Simulation summary

At the r2SCAN meta-GGA level, Zr2P3S (space group #99) shows a mean atomic volume of 17.0 Å3/atom. According to r2SCAN+U, the magnesium nickel oxide Mg2Ni3O8 (space group #12) has a mean atomic volume of 9.6 Å3/atom. According to r2SCAN+rVV10, Cu2GeTe2Se (space group Imm2) has a mean atomic volume of 24.6 Å3/atom. At the r2SCAN+U level, the lanthanum iron aluminum oxide La2FeAlO6 (space group #14) shows a mean atomic volume of 11.6 Å3/atom. At the optB86b-vdW level, the yttrium arsenide Y4As3 (space group #166) shows a mean atomic volume of 26.3 Å3/atom. According to r2SCAN+rVV10, Ge3As2P (space group #12) has a mean atomic volume of 22.8 Å3/atom. At the r2SCAN+rVV10 level, Tl4SnSe3 (space group I4/mcm) shows a mean atomic volume of 27.8 Å3/atom. According to r2SCAN meta-GGA, Ti2Ta3Mo4 intermetallic (space group #164) has a mean atomic volume of 16.5 Å3/atom. At the r2SCAN+rVV10 level, the lanthanum manganese ruthenium silicide La4Mn3RuSi4 (space group #115) shows a mean atomic volume of 21.4 Å3/atom. According to r2SCAN meta-GGA, NaCrP2S6 (space group P21/c) has a mean atomic volume of 23.0 Å3/atom. According to r2SCAN meta-GGA, RhV2Se4 (space group C2/m) has a mean atomic volume of 18.7 Å3/atom. At the r2SCAN meta-GGA level, the vanadium gallium nitride V4Ga2N (space group #141) shows a mean atomic volume of 12.7 Å3/atom. According to r2SCAN meta-GGA, K2VTe3O12 (space group R-3m) has a mean atomic volume of 14.0 Å3/atom. According to rev-vdW-DF2, the cesium mercury oxide Cs6HgO2 (space group #162) has a mean atomic volume of 47.5 Å3/atom. At the r2SCAN+rVV10 level, thallous tungstate (space group #164) shows a mean atomic volume of 19.3 Å3/atom. At the HSE06 hybrid DFT level, BGGSe (space group #1) shows a mean atomic volume of 27.6 Å3/atom. At the r2SCAN meta-GGA level, LaPtI (space group P213) shows a mean atomic volume of 32.0 Å3/atom. At the r2SCAN meta-GGA level, Sr2GaGeP (space group P21/m) shows a mean atomic volume of 28.5 Å3/atom. According to r2SCAN meta-GGA, Nb2Te2Se (space group P21/m) has a mean atomic volume of 27.3 Å3/atom. In the lab, FeB2 (P6/mmm) shows a volume of 8.12 Å³/atom (diffraction). At the r2SCAN meta-GGA level, iron diboride (space group #62) shows a mean atomic volume of 7.1 Å3/atom. At the r2SCAN meta-GGA level, BaLaMgRuO6 (space group #216) shows a mean atomic volume of 12.6 Å3/atom. According to r2SCAN meta-GGA, the lithium scandium sulfide LiScS2 (space group #166) has a mean atomic volume of 17.9 Å3/atom. At the DFT (PBEsol) level, the holmium gallium sulfide Ho4GaS3 (space group #221) shows a mean atomic volume of 20.9 Å3/atom. According to r2SCAN+rVV10, La3Ni2Si2N3 (space group I4/mmm) has a mean atomic volume of 15.8 Å3/atom. According to r2SCAN meta-GGA, trimanganese carbide (space group #62) has a mean atomic volume of 10.7 Å3/atom. According to r2SCAN+rVV10, InGaP2S8 (space group #16) has a mean atomic volume of 27.0 Å3/atom. At the r2SCAN meta-GGA level, the lead titanium oxide Pb4TiO6 (space group #9) shows a mean atomic volume of 19.0 Å3/atom. At the r2SCAN meta-GGA level, the strontium aluminum germanide SrAlGe (space group #187) shows a mean atomic volume of 25.4 Å3/atom. Experimentally, PdBi (P63/mmc) has a volume of 22.04 Å³/atom (diffraction). At the r2SCAN meta-GGA level, PdBi intermetallic (space group #14) shows a mean atomic volume of 21.4 Å3/atom. At the r2SCAN meta-GGA level, B20 iron monosilicide (NSP calculation) shows a mean atomic volume of 10.7 Å3/atom. According to r2SCAN meta-GGA, SrLaIr intermetallic (space group #62) has a mean atomic volume of 28.9 Å3/atom. According to r2SCAN meta-GGA, UHTe (space group #187) has a mean atomic volume of 21.1 Å3/atom.